Relaxed structures from a DFT study of Ba on W's site in WO3 (P21/c)

They can include metastable forms and reference structures, such as a clean host or a free molecule. Learned potentials proposed many of the starting structures, and made any amorphous part.

A periodic cell (BaO120W39, charge -2), relaxed in r2SCAN with forces of up to 0.15 eV/Å left:
160
Lattice="5.0934 -10.3897 7.7434 -10.3788 -5.1948 -7.7494 5.4774 -10.3897 -7.7316" pbc="T T T"
O -3.713 -14.733 -11.613
O -1.04 -16.602 -11.53
O -6.589 -11.206 -11.493
W -3.753 -14.185 -9.997
O -5.276 -13.149 -10.009
O -2.534 -12.799 -10.017
O 0.034 -18.44 -9.901
O -2.567 -18.053 -9.927
W 1.454 -14.315 -9.935
O 0.027 -13.221 -9.925
O -4.831 -10.593 -9.452
W -1.063 -22.039 -9.402
W -1.13 -16.844 -9.437
O 0.47 -15.854 -9.447
O -4.818 -15.774 -9.373
O -2.221 -15.414 -9.402
W -6.351 -11.595 -9.396
W -1.088 -11.592 -9.409
O 0.489 -10.633 -9.362
O -2.219 -10.195 -9.429
O -2.204 -20.647 -9.324
O -7.526 -10.193 -9.308
O 1.519 -19.252 -7.772
O 1.516 -13.987 -7.814
O -3.77 -13.864 -7.833
O -3.786 -8.796 -7.828
O -0.953 -22.532 -7.705
O -1.101 -17.245 -7.726
O 4.101 -12.182 -7.731
O -6.368 -12.067 -7.704
O -1.168 -12.018 -7.705
O -6.351 -6.872 -7.746
Ba 1.453 -24.43 -6.662
O -2.651 -15.769 -6.181
W -3.811 -14.384 -6.156
O 4.865 -10.301 -6.178
W 1.463 -19.632 -6.053
O -0.064 -15.392 -6.051
W 1.501 -14.329 -6.081
O -5.364 -10.204 -6.069
W -3.879 -9.126 -6.092
O -7.914 -5.7 -6.124
O 2.606 -21.061 -5.998
O -0.107 -20.544 -6.024
O 2.592 -15.816 -6.048
O 5.209 -15.395 -6.017
O 2.45 -10.699 -5.97
O -2.69 -10.581 -6.011
O -0.139 -10.148 -6.014
W 1.453 -9.225 -6.042
O -5.328 -4.997 -6.032
O -2.302 -18.35 -5.603
O 2.992 -18.421 -5.564
O 0.39 -17.988 -5.555
W -1.104 -16.948 -5.558
O 2.929 -13.235 -5.566
O 0.315 -12.791 -5.612
O -2.277 -7.995 -5.592
O -4.846 -7.606 -5.615
O 0.378 -7.564 -5.55
W 4.115 -16.981 -5.525
O -2.346 -13.179 -5.54
O -4.922 -12.804 -5.522
O 5.687 -12.83 -5.495
W -6.426 -11.782 -5.521
W 4.194 -11.759 -5.496
W -1.203 -11.746 -5.519
O -7.502 -8.188 -5.482
O 2.96 -8.009 -5.542
W -6.557 -6.61 -5.534
W -1.147 -6.583 -5.519
W -1.227 -22.125 -5.41
O 3.299 -23.606 -5.236
O 0.3 -22.902 -5.127
O -3.882 -14.805 -4.06
O 1.429 -19.817 -3.906
O 6.718 -14.71 -3.871
O 1.398 -14.622 -3.907
O -3.848 -9.412 -3.916
O 1.397 -9.409 -3.877
O -3.888 -4.26 -3.918
O 4.236 -21.61 -3.759
O 4.06 -16.593 -3.805
O -1.236 -16.545 -3.844
O -1.182 -11.384 -3.787
O 4.097 -11.356 -3.768
O -6.542 -11.327 -3.827
O -1.229 -6.204 -3.796
W -4.123 -14.41 -2.372
O -5.558 -13.307 -2.438
O -2.761 -12.785 -2.414
W 1.328 -19.384 -2.202
W 6.624 -19.436 -2.163
O -0.176 -18.379 -2.238
O -2.766 -17.998 -2.18
O 2.505 -17.995 -2.167
W 6.612 -14.255 -2.179
W 1.368 -14.2 -2.204
O -0.159 -13.199 -2.17
O 5.138 -13.213 -2.214
O 2.526 -12.81 -2.188
W -3.929 -9.041 -2.204
W 1.369 -8.981 -2.174
O 2.506 -7.586 -2.17
W 1.383 -3.828 -2.2
O -0.143 -2.808 -2.211
O -2.799 -2.447 -2.232
O 5.101 -18.43 -2.149
O 7.781 -18.021 -2.122
O -0.174 -8.023 -2.149
O -2.769 -7.634 -2.142
O -5 -10.67 -1.759
O 8.171 -20.633 -1.653
W -1.269 -16.776 -1.682
W 4.019 -16.824 -1.657
O 0.256 -15.787 -1.7
O 5.566 -15.835 -1.67
O -2.468 -15.384 -1.669
O 2.885 -15.409 -1.687
W 4.046 -11.583 -1.673
O -2.39 -10.243 -1.66
O 2.882 -10.197 -1.664
W -1.261 -6.413 -1.663
O 0.269 -5.41 -1.702
O -2.41 -5.012 -1.687
O -5.03 -15.799 -1.613
W -1.184 -11.592 -1.635
O 0.313 -10.606 -1.624
O -3.437 -13.009 -1.124
O 1.327 -13.988 -0.058
O 6.546 -13.926 -0.067
O 6.613 -19.212 -0.016
O 3.977 -12.05 0.027
O 1.378 -8.722 -0.046
O 1.3 -3.56 -0.02
O 3.979 -17.2 0.056
O -1.253 -12.043 0.073
O -1.3 -6.812 0.05
O 7.684 -15.741 1.572
W 6.553 -14.339 1.649
O 5.027 -10.18 1.594
O -0.239 -10.107 1.63
O 2.392 -5.468 1.629
O 2.444 -15.762 1.706
O 5.029 -15.346 1.734
W 1.253 -14.376 1.662
O 2.43 -10.576 1.689
W 1.285 -9.156 1.661
W 1.284 -4.022 1.677
O 2.852 -13.195 2.21
O 0.357 -12.696 2.178
O 5.501 -12.734 2.199
W 3.949 -11.77 2.205
O 2.797 -7.993 2.231
O 0.186 -7.571 2.187
W -1.247 -11.774 2.292
O 6.564 -14.626 3.84
O 3.909 -11.336 3.92
O 1.219 -9.427 3.854
W 3.692 -11.757 6.055

A periodic cell (BaO120W39), relaxed in r2SCAN:
160
Lattice="5.0934 -10.3897 7.7434 -10.3788 -5.1948 -7.7494 5.4774 -10.3897 -7.7316" pbc="T T T"
O -1.122 -16.48 -11.688
O -3.704 -14.677 -11.689
O -6.676 -11.158 -11.493
W -3.782 -14.151 -10.071
O -5.299 -13.109 -10.062
O 0.021 -18.385 -10.019
W 1.612 -14.29 -9.977
O 0.065 -13.225 -9.977
O -2.54 -12.773 -10.02
O -2.57 -17.992 -9.949
O 0.477 -15.803 -9.574
W -1.102 -16.766 -9.485
O -2.231 -15.371 -9.467
O -4.84 -10.581 -9.488
W -1.108 -21.971 -9.406
O -4.845 -15.73 -9.443
W -0.974 -11.737 -9.447
W -6.372 -11.561 -9.404
O -2.169 -10.228 -9.398
O -2.231 -20.586 -9.333
O -7.55 -10.165 -9.309
O -3.814 -13.841 -7.891
O 1.455 -19.217 -7.808
O -1.048 -17.161 -7.779
O 1.491 -13.971 -7.841
O -3.815 -8.77 -7.841
O -6.131 -7.061 -7.805
O -0.978 -22.461 -7.7
O -1.072 -12.057 -7.728
O 4.146 -12.075 -7.734
O -6.366 -12.001 -7.703
Ba 1.307 -24.02 -6.922
O -7.722 -5.409 -6.828
O -2.667 -15.722 -6.217
W -3.816 -14.331 -6.219
O 2.559 -21.054 -6.086
W 1.44 -19.6 -6.091
O 2.592 -15.816 -6.128
W 1.562 -14.313 -6.111
O -2.676 -10.56 -6.128
O 2.496 -10.621 -6.056
O 5.04 -10.227 -6.141
W -3.802 -9.158 -6.119
W 1.438 -9.172 -6.064
O -0.134 -20.501 -6.002
O -0.077 -15.356 -6.029
O 5.205 -15.392 -6.039
O -5.345 -10.15 -6.03
O -0.139 -10.154 -5.981
O -2.324 -18.292 -5.69
O -7.685 -7.825 -5.697
O 2.972 -18.406 -5.617
W -1.092 -16.881 -5.58
O 2.91 -13.18 -5.636
O -2.364 -13.14 -5.638
O 0.318 -12.789 -5.557
O 2.904 -7.954 -5.571
O -2.351 -7.91 -5.645
W -6.398 -6.547 -5.648
W -1.152 -6.509 -5.553
O 0.366 -17.97 -5.538
W 4.107 -16.976 -5.548
O -4.942 -12.775 -5.541
O 5.588 -12.822 -5.497
W -1.157 -11.765 -5.529
W -6.436 -11.737 -5.534
W 4.198 -11.628 -5.54
O -4.933 -7.578 -5.524
O 0.32 -7.565 -5.542
O 3.214 -23.599 -5.359
W -1.289 -22.057 -5.402
O 0.23 -22.858 -5.103
O -3.795 -14.741 -4.066
O -3.782 -4.209 -3.961
O 1.555 -19.883 -3.933
O -1.283 -16.525 -3.852
O 1.434 -14.611 -3.944
O 6.765 -14.61 -3.922
O -3.808 -9.407 -3.948
O 1.418 -9.416 -3.895
O 4.161 -21.627 -3.788
O 4.008 -16.568 -3.839
O -1.319 -11.453 -3.799
O -6.538 -11.351 -3.811
O 4.035 -11.277 -3.809
O -1.281 -6.16 -3.833
O -0.105 -18.481 -2.377
W -4.008 -14.328 -2.4
O -5.432 -13.251 -2.275
O 5.114 -13.162 -2.288
O -0.14 -2.752 -2.258
W 1.55 -19.533 -2.218
W 6.617 -19.406 -2.197
O 5.116 -18.386 -2.195
O -2.743 -17.98 -2.191
O 2.524 -18.003 -2.183
W 1.356 -14.175 -2.248
W 6.611 -14.172 -2.23
O -0.197 -13.215 -2.222
O 2.505 -12.784 -2.221
W -3.957 -9.008 -2.245
W 1.362 -9.003 -2.19
O -0.193 -8.014 -2.22
O 2.484 -7.595 -2.15
W 1.368 -3.791 -2.229
O -2.752 -2.4 -2.224
O 7.812 -18.007 -2.13
O -2.774 -7.627 -2.144
O -2.832 -13.016 -1.939
W -1.039 -17.061 -1.765
O 0.27 -15.812 -1.766
O 5.556 -15.777 -1.752
O -5.03 -10.621 -1.761
O 0.26 -5.394 -1.769
O 5.585 -21.008 -1.679
O 8.17 -20.588 -1.658
W 4.024 -16.772 -1.687
O 2.859 -15.386 -1.692
W 4.036 -11.565 -1.702
O 0.219 -10.609 -1.682
O -2.472 -10.293 -1.697
W -1.223 -6.45 -1.695
O -2.399 -5.01 -1.691
O -4.987 -15.741 -1.603
W -1.265 -11.635 -1.649
O 2.832 -10.2 -1.65
O -2.453 -15.527 -1.415
O -2.025 -15.001 -0.089
O 1.307 -13.914 -0.105
O 6.49 -13.877 -0.109
O 1.295 -8.717 -0.074
O 1.204 -3.539 -0.075
O 6.55 -19.171 -0.036
O 4.015 -17.158 0.022
O 4.001 -12.019 -0.003
O -1.253 -6.819 0.018
O -1.311 -12.038 0.07
O 7.668 -15.688 1.523
O 2.456 -15.694 1.618
W 1.296 -14.286 1.613
W 6.559 -14.267 1.607
O -0.266 -10.102 1.634
O 5.013 -10.133 1.59
W 1.249 -9.142 1.636
W 1.22 -3.949 1.634
O -0.199 -15.338 1.676
O 5.029 -15.311 1.744
O 2.425 -10.527 1.654
O 2.448 -5.291 1.653
O 2.832 -13.122 2.154
O 0.306 -12.683 2.168
O 5.48 -12.696 2.198
W 3.961 -11.696 2.189
O 2.753 -7.905 2.162
O 0.165 -7.562 2.201
W -1.304 -11.771 2.256
O 6.577 -14.565 3.81
O 1.243 -9.396 3.826
O 3.91 -11.266 3.9
W 3.783 -11.643 6.056

A periodic cell (BaO120W39, charge -3, atomic moments summing to 0.9 μB), relaxed in r2SCAN with forces of up to 0.12 eV/Å left:
160
Lattice="5.0934 -10.3897 7.7434 -10.3788 -5.1948 -7.7494 5.4774 -10.3897 -7.7316" pbc="T T T"
O -3.709 -14.771 -11.566
O -1.049 -16.6 -11.527
O -6.606 -11.222 -11.496
W -3.743 -14.193 -9.958
O -5.271 -13.153 -9.995
O -2.536 -12.802 -10.027
O 0.036 -18.422 -9.906
O -2.555 -18.047 -9.921
W 1.536 -14.207 -9.945
O 0.048 -13.189 -9.944
O 0.467 -15.799 -9.461
O -4.87 -10.591 -9.45
W -1.078 -22.052 -9.413
W -1.069 -16.796 -9.428
O -2.224 -15.409 -9.375
W -6.373 -11.629 -9.405
W -1.09 -11.591 -9.42
O 0.478 -10.617 -9.35
O -2.236 -10.208 -9.427
O -2.229 -20.653 -9.332
O -4.844 -15.767 -9.339
O -7.56 -10.223 -9.31
O 1.521 -19.253 -7.772
O 1.523 -13.977 -7.819
O -3.761 -13.864 -7.804
O -3.791 -8.791 -7.84
O -0.989 -22.543 -7.72
O -1.074 -17.234 -7.719
O -6.392 -12.083 -7.708
O 4.154 -12.108 -7.728
O -1.163 -12.038 -7.723
O -6.325 -6.886 -7.749
Ba 1.487 -24.502 -6.571
O -2.643 -15.77 -6.159
W 1.461 -19.637 -6.054
O 2.594 -15.827 -6.064
O -0.053 -15.393 -6.05
W -3.802 -14.38 -6.112
W 1.508 -14.333 -6.088
O 4.819 -10.262 -6.121
O -5.378 -10.197 -6.103
O -0.148 -10.128 -6.093
W 1.454 -9.222 -6.064
W -3.882 -9.144 -6.11
O -7.919 -5.786 -6.143
O 2.605 -21.077 -6.006
O -0.104 -20.557 -6.041
O 5.205 -15.391 -6.015
O 2.43 -10.71 -5.977
O -2.697 -10.58 -6.034
O -5.333 -4.998 -6.019
O -2.296 -18.358 -5.605
O 2.994 -18.433 -5.571
O 0.395 -17.998 -5.552
W -1.103 -16.953 -5.561
O 2.946 -13.24 -5.586
O 0.34 -12.787 -5.626
W -1.175 -11.735 -5.551
O -2.276 -8.004 -5.593
O -4.833 -7.609 -5.612
O 0.382 -7.565 -5.557
W 4.113 -16.985 -5.534
O -2.32 -13.16 -5.549
O -4.927 -12.781 -5.53
O 5.696 -12.809 -5.498
W -6.442 -11.779 -5.533
W 4.19 -11.756 -5.478
O -7.476 -8.226 -5.464
O 2.965 -8.022 -5.541
W -6.538 -6.64 -5.523
W -1.15 -6.593 -5.526
W -1.23 -22.138 -5.413
O 3.323 -23.614 -5.176
O 0.299 -22.903 -5.118
O -3.856 -14.694 -4.052
O 1.419 -19.838 -3.916
O 6.714 -14.697 -3.877
O 1.421 -14.626 -3.926
O -6.563 -11.275 -3.854
O -3.876 -9.423 -3.929
O 1.366 -9.435 -3.895
O -3.854 -4.215 -3.922
O 4.246 -21.582 -3.77
O 4.053 -16.604 -3.814
O -1.233 -16.544 -3.849
O -1.116 -11.311 -3.847
O -1.232 -6.213 -3.8
O 4.084 -11.375 -3.748
O -2.602 -12.85 -2.694
O -5.612 -13.249 -2.537
O -0.178 -18.379 -2.261
W -4.056 -14.191 -2.349
W 1.313 -19.385 -2.212
W 6.613 -19.437 -2.18
O 5.082 -18.441 -2.158
O -2.748 -18.011 -2.186
O 2.497 -18.008 -2.178
O 7.747 -18.008 -2.156
W 1.374 -14.224 -2.215
W 6.645 -14.233 -2.181
O -0.127 -13.21 -2.182
O 5.144 -13.209 -2.192
O 2.548 -12.844 -2.174
W -3.945 -9.049 -2.217
W 1.334 -9.041 -2.182
O -0.175 -8.022 -2.155
O -2.765 -7.661 -2.153
O 2.503 -7.65 -2.172
W 1.389 -3.829 -2.192
O -0.115 -2.758 -2.197
O -2.733 -2.423 -2.207
O -5.04 -10.649 -1.751
O 8.159 -20.618 -1.676
W -1.282 -16.764 -1.678
W 4.031 -16.83 -1.656
O 0.27 -15.798 -1.713
O 5.557 -15.832 -1.683
O 2.882 -15.432 -1.686
W -1.28 -11.67 -1.667
O -2.46 -10.299 -1.685
O 2.835 -10.252 -1.661
W -1.267 -6.423 -1.67
O 0.239 -5.386 -1.705
O -2.432 -5.039 -1.684
O -5.02 -15.656 -1.567
O -2.461 -15.391 -1.646
W 4.045 -11.61 -1.65
O 0.221 -10.625 -1.649
O -3.645 -13.001 -0.962
O 1.331 -14.008 -0.056
O 6.548 -13.931 -0.062
O 1.374 -8.735 -0.052
O 6.639 -19.193 -0.032
O -1.316 -12.106 0.042
O -1.298 -6.828 0.043
O 1.305 -3.551 -0.013
O 3.983 -17.207 0.06
O 3.973 -12.064 0.053
O 7.68 -15.748 1.581
O 5.041 -10.183 1.607
O -0.239 -10.124 1.595
O 2.37 -5.477 1.608
O 2.444 -15.764 1.71
O 5.027 -15.349 1.735
W 1.249 -14.377 1.667
W 6.551 -14.343 1.651
O 2.439 -10.573 1.693
W 1.281 -9.164 1.653
W 1.284 -4.019 1.685
O 0.349 -12.689 2.141
O 2.848 -13.183 2.221
O 5.503 -12.74 2.204
W 3.955 -11.766 2.213
O 2.789 -7.994 2.241
O 0.185 -7.575 2.175
W -1.26 -11.771 2.289
O 6.555 -14.62 3.845
O 1.191 -9.438 3.836
O 3.939 -11.316 3.926
W 3.83 -11.636 6.074

A periodic cell (BaO120W39, charge -1, atomic moments summing to 0.8 μB), relaxed in r2SCAN:
160
Lattice="5.0934 -10.3897 7.7434 -10.3788 -5.1948 -7.7494 5.4774 -10.3897 -7.7316" pbc="T T T"
O -3.731 -14.753 -11.625
O -1.012 -16.615 -11.539
O -6.551 -11.187 -11.498
W -3.747 -14.197 -10.007
O -5.261 -13.152 -10.015
O -2.521 -12.829 -10.022
O 0.05 -18.45 -9.916
O -2.559 -18.066 -9.94
W 1.455 -14.344 -9.945
O 0.042 -13.231 -9.935
O -2.213 -10.217 -9.451
W -1.037 -22.038 -9.423
O -2.189 -20.654 -9.355
W -1.135 -16.87 -9.44
O 0.473 -15.866 -9.446
O -4.818 -15.787 -9.37
O -2.219 -15.437 -9.41
W -6.335 -11.598 -9.395
W -1.068 -11.607 -9.424
O -4.816 -10.592 -9.449
O 0.491 -10.631 -9.388
O -7.511 -10.202 -9.31
O 1.541 -19.228 -7.792
O 1.532 -13.991 -7.821
O -3.766 -13.887 -7.834
O -3.746 -8.796 -7.837
O -0.94 -22.534 -7.729
O -1.104 -17.273 -7.729
O 4.095 -12.222 -7.745
O -6.346 -12.081 -7.703
O -1.142 -12.028 -7.717
O -6.343 -6.885 -7.747
Ba 1.316 -24.547 -6.662
O -2.648 -15.794 -6.183
W -3.818 -14.41 -6.16
O 4.56 -10.23 -6.218
O -0.104 -20.511 -6.054
W 1.474 -19.599 -6.077
O -0.069 -15.399 -6.094
W 1.45 -14.364 -6.099
O -5.322 -10.228 -6.105
W -3.868 -9.128 -6.107
W 1.438 -9.084 -6.054
O -7.898 -5.701 -6.113
O -5.319 -5.01 -6.05
O 2.612 -21.032 -6.027
O 2.607 -15.796 -6.046
O 5.228 -15.369 -6.02
O 2.51 -10.675 -5.996
O -2.614 -10.571 -6.027
O -0.008 -10.193 -6.025
O -2.297 -18.375 -5.579
O 2.998 -18.398 -5.565
O 0.4 -17.973 -5.569
W -1.128 -16.98 -5.563
O -2.314 -13.208 -5.557
O 0.351 -12.8 -5.624
O 5.718 -12.754 -5.552
O -2.26 -8.003 -5.57
O -4.818 -7.617 -5.64
O 0.381 -7.553 -5.588
W 4.135 -16.968 -5.531
O 2.949 -13.254 -5.524
O -4.895 -12.821 -5.526
W 4.142 -11.854 -5.471
W -6.406 -11.808 -5.543
W -1.204 -11.775 -5.541
O -7.48 -8.195 -5.49
O 2.989 -7.978 -5.547
W -6.538 -6.612 -5.542
W -1.204 -6.545 -5.534
O 3.246 -23.609 -5.363
W -1.186 -22.085 -5.417
O 0.34 -22.871 -5.16
O -3.861 -14.813 -4.064
O 1.428 -19.823 -3.928
O -1.223 -16.547 -3.858
O 6.71 -14.687 -3.897
O 1.389 -14.633 -3.924
O -6.512 -11.322 -3.856
O -3.841 -9.431 -3.938
O 1.429 -9.386 -3.894
O -3.893 -4.282 -3.929
O 4.201 -21.655 -3.791
O 4.084 -16.581 -3.814
O -1.185 -11.416 -3.808
O 4.107 -11.419 -3.759
O -1.207 -6.184 -3.814
O -5.528 -13.3 -2.456
W -4.113 -14.425 -2.372
O -2.756 -12.811 -2.346
O -2.79 -2.461 -2.252
W 1.35 -19.398 -2.223
W 6.652 -19.436 -2.191
O -0.152 -18.382 -2.242
O 5.131 -18.427 -2.161
O -2.737 -18.02 -2.208
O 2.532 -18.01 -2.2
O 7.813 -18.031 -2.169
W 6.614 -14.275 -2.192
W 1.372 -14.214 -2.219
O -0.148 -13.206 -2.178
O 5.144 -13.231 -2.192
O 2.533 -12.827 -2.188
W -3.91 -9.04 -2.229
W 1.389 -8.98 -2.187
O -0.154 -8.015 -2.159
O -2.749 -7.633 -2.177
O 2.527 -7.584 -2.173
W 1.393 -3.832 -2.21
O -0.119 -2.799 -2.223
O -4.975 -10.672 -1.764
W -1.252 -16.793 -1.686
W 4.026 -16.835 -1.668
O 0.273 -15.797 -1.702
O 5.586 -15.846 -1.674
O -2.459 -15.417 -1.687
O 2.896 -15.418 -1.699
W -1.168 -11.587 -1.66
W 4.05 -11.6 -1.657
O 0.333 -10.604 -1.663
O -2.373 -10.238 -1.685
O 2.893 -10.208 -1.676
W -1.245 -6.416 -1.665
O 0.278 -5.41 -1.698
O -2.399 -5.016 -1.7
O 8.169 -20.642 -1.648
O -5.034 -15.794 -1.601
O -3.431 -13.074 -1.06
O 1.334 -13.991 -0.059
O 6.574 -13.928 -0.073
O 1.387 -8.736 -0.052
O 6.641 -19.157 -0.033
O 3.969 -17.216 0.042
O 3.968 -12.067 0.04
O -1.232 -12.02 0.047
O -1.295 -6.811 0.047
O 1.328 -3.553 -0.031
O 7.688 -15.746 1.569
W 6.546 -14.355 1.634
O 5.029 -10.197 1.584
O -0.235 -10.121 1.625
O 2.408 -5.473 1.607
O 2.442 -15.773 1.706
O 5.026 -15.354 1.699
W 1.229 -14.348 1.659
O 2.433 -10.591 1.687
W 1.286 -9.171 1.653
W 1.32 -4.028 1.662
O 2.846 -13.214 2.215
O 0.333 -12.714 2.162
O 5.503 -12.748 2.196
W -1.291 -11.776 2.25
W 3.947 -11.789 2.205
O 2.817 -8.007 2.224
O 0.2 -7.567 2.173
O 6.56 -14.643 3.831
O 1.232 -9.437 3.829
O 3.916 -11.34 3.914
W 3.684 -11.778 6.049

A periodic cell (BaO48W15, charge -4), relaxed in r2SCAN with forces of up to 0.19 eV/Å left:
64
Lattice="0 -10.3897 0 10.5708 0 0.0118 5.0934 -5.1948 7.7434" pbc="T T T"
O 2.463 -11.172 1.401
O 9.946 -10.296 1.415
Ba 1.447 -8.99 1.433
O 7.652 -5.371 1.577
O 4.999 -4.889 1.595
W 6.662 -9.083 1.697
O 2.351 -5.6 1.717
W 1.449 -3.963 1.728
W 6.563 -3.893 1.706
O 7.536 -10.642 1.782
O 4.953 -10.034 1.837
O 10.284 -4.913 1.821
O 8.148 -8.006 2.012
O 5.638 -7.399 2.096
W 9.329 -11.742 2.209
W 3.987 -11.607 2.18
O 2.937 -3.041 2.157
O 8.092 -2.784 2.202
O 10.842 -2.414 2.186
O 5.486 -2.339 2.242
W 4.036 -6.503 2.323
W 9.258 -6.404 2.275
O 3.243 -8.002 2.726
O 10.659 -7.358 2.666
O 6.607 -9.246 3.835
O 6.522 -4.269 3.77
O 3.675 -11.297 3.905
O 9.349 -11.232 3.914
O 11.922 -4.192 3.862
O 11.826 -9.723 4.009
O 8.847 -6.063 3.969
O 4.048 -5.903 3.996
O 4.763 -13.238 5.232
O 7.774 -12.794 5.198
O 10.279 -13.171 5.523
O 4.966 -7.973 5.546
O 10.257 -8.015 5.47
O 12.893 -7.595 5.473
W 6.457 -9.006 5.576
W 6.522 -4.091 5.596
W 11.757 -3.802 5.581
O 12.851 -12.732 5.702
W 11.819 -9.326 5.684
O 7.62 -7.584 5.742
O 5.415 -10.614 5.882
O 10.673 -5.394 5.903
W 3.995 -11.812 5.978
W 8.965 -11.731 5.995
O 7.978 -10.186 6.038
W 9.28 -6.587 6.024
W 14.252 -6.513 6.05
O 5.355 -5.419 6.14
O 10.629 -10.619 6.219
O 13.345 -10.193 6.186
O 8.012 -5.011 6.17
O 13.269 -4.974 6.152
O 6.363 -13.375 6.976
O 11.62 -14.054 7.683
O 8.906 -12.187 7.709
O 14.609 -12.075 7.743
O 6.423 -8.885 7.718
O 11.712 -8.627 7.715
O 14.276 -7.013 7.724
O 9.396 -6.858 7.745

A periodic cell (BaO120W39, charge -4), relaxed in r2SCAN with forces of up to 0.11 eV/Å left:
160
Lattice="5.0934 -10.3897 7.7434 -10.3788 -5.1948 -7.7494 5.4774 -10.3897 -7.7316" pbc="T T T"
O -1.054 -16.591 -11.516
O -3.661 -14.797 -11.456
O -6.55 -11.225 -11.506
O -5.254 -13.151 -9.963
O -2.523 -12.784 -9.97
O 0.055 -18.41 -9.901
O -2.542 -18.036 -9.9
W -3.726 -14.175 -9.859
W 1.554 -14.168 -9.935
O 0.043 -13.162 -9.93
O 0.468 -15.79 -9.453
W -1.052 -22.064 -9.428
O -2.234 -20.653 -9.365
W -1.049 -16.794 -9.386
W -6.388 -11.63 -9.406
W -1.069 -11.577 -9.379
O -4.875 -10.589 -9.439
O -2.239 -10.207 -9.39
O -4.844 -15.766 -9.286
O -2.203 -15.411 -9.302
O 0.487 -10.597 -9.292
O -7.559 -10.214 -9.32
O 1.534 -19.245 -7.765
O 1.494 -13.982 -7.811
O -3.806 -8.776 -7.823
O -1.043 -22.509 -7.727
O -1.043 -17.249 -7.683
O -3.763 -13.883 -7.732
O -6.411 -12.088 -7.71
O 4.178 -12.058 -7.711
O -1.139 -12.04 -7.689
O -6.278 -6.872 -7.749
Ba 1.698 -24.615 -6.398
O -2.648 -15.774 -6.118
O 2.58 -15.837 -6.08
W 1.522 -14.342 -6.08
O -5.394 -10.196 -6.128
O 4.879 -10.237 -6.053
O -0.114 -10.126 -6.102
W -3.885 -9.179 -6.105
W 1.491 -9.195 -6.057
O -7.966 -6.008 -6.138
O 2.621 -21.085 -5.987
O -0.067 -20.556 -6.003
W 1.524 -19.584 -6.038
O -0.07 -15.388 -6.014
O 5.202 -15.398 -5.972
W -3.797 -14.38 -6.001
O 2.461 -10.691 -5.987
O -2.691 -10.572 -6.046
O -5.386 -4.968 -5.986
O -2.315 -18.35 -5.586
O 2.981 -18.413 -5.598
O 2.941 -13.237 -5.609
O 0.351 -12.787 -5.589
O -2.302 -7.985 -5.588
O -4.854 -7.634 -5.557
O 0.378 -18.005 -5.518
W -1.105 -16.946 -5.539
W 4.183 -16.902 -5.531
O -2.312 -13.126 -5.529
O -4.95 -12.754 -5.536
O 5.682 -12.831 -5.492
W -6.472 -11.783 -5.541
W -1.136 -11.722 -5.54
W 4.208 -11.74 -5.484
O -7.438 -8.284 -5.485
O 2.963 -7.993 -5.538
O 0.365 -7.573 -5.529
W -6.429 -6.552 -5.516
W -1.153 -6.59 -5.521
W -1.162 -22.12 -5.431
O 0.314 -22.971 -5.142
O 3.377 -23.573 -4.974
O -3.87 -14.623 -4.034
O 1.446 -19.838 -3.895
O 6.726 -14.683 -3.871
O 1.446 -14.635 -3.932
O -6.59 -11.218 -3.883
O -1.094 -11.249 -3.851
O 1.369 -9.453 -3.888
O -3.874 -9.444 -3.926
O -3.874 -4.191 -3.917
O 4.042 -16.594 -3.801
O -1.257 -16.541 -3.824
O -1.237 -6.196 -3.798
O 4.286 -21.483 -3.737
O 4.083 -11.4 -3.742
O -5.606 -13.169 -2.626
O -2.56 -12.839 -2.633
O -0.178 -18.37 -2.252
W 1.309 -19.386 -2.195
W 6.628 -19.431 -2.179
O 5.089 -18.432 -2.151
O -2.76 -17.993 -2.16
O 2.503 -18.011 -2.154
O 7.753 -18.005 -2.186
W 1.391 -14.226 -2.223
W 6.675 -14.239 -2.17
W -3.978 -14.028 -2.245
O -0.09 -13.182 -2.199
O 5.163 -13.203 -2.167
O 2.563 -12.857 -2.169
W -3.932 -9.051 -2.215
W 1.331 -9.064 -2.175
O -0.155 -8.001 -2.159
O -2.748 -7.661 -2.164
O 2.515 -7.658 -2.178
W 1.375 -3.82 -2.172
O -0.125 -2.757 -2.185
O -2.735 -2.418 -2.188
O 8.153 -20.606 -1.675
W -1.296 -16.743 -1.674
O 0.255 -15.781 -1.732
O 5.549 -15.821 -1.678
O 2.872 -15.437 -1.666
W -1.297 -11.687 -1.69
O -5.04 -10.625 -1.735
O -2.466 -10.293 -1.688
O 2.841 -10.263 -1.667
W -1.266 -6.42 -1.668
O 0.241 -5.374 -1.689
O -2.434 -5.035 -1.683
W 4.034 -16.834 -1.647
O -5.026 -15.658 -1.62
O -2.47 -15.358 -1.588
W 4.066 -11.618 -1.638
O 0.217 -10.602 -1.617
O -4.046 -13.127 -0.727
O 6.663 -19.155 -0.023
O 1.307 -14.008 -0.047
O 6.56 -13.933 -0.044
O -1.43 -12.182 -0.001
O 1.388 -8.723 -0.041
O -1.288 -6.821 0.044
O 1.326 -3.526 0.006
O 3.991 -17.207 0.073
O 3.968 -12.072 0.066
O 7.677 -15.748 1.606
O 5.019 -10.192 1.649
O -0.243 -10.133 1.563
O 2.322 -5.531 1.571
O 2.405 -15.758 1.716
W 6.56 -14.351 1.667
W 1.283 -14.321 1.682
O 2.419 -10.593 1.694
W 1.278 -9.172 1.656
W 1.406 -3.96 1.714
O 5.013 -15.347 1.752
O 0.326 -12.666 2.114
O 2.826 -13.192 2.197
O 5.482 -12.752 2.234
W 3.968 -11.746 2.214
O 0.174 -7.603 2.206
W -1.275 -11.718 2.348
O 2.785 -8.022 2.272
O 1.185 -9.466 3.846
O 6.559 -14.612 3.864
O 3.904 -11.332 3.929
W 3.892 -11.571 6.087
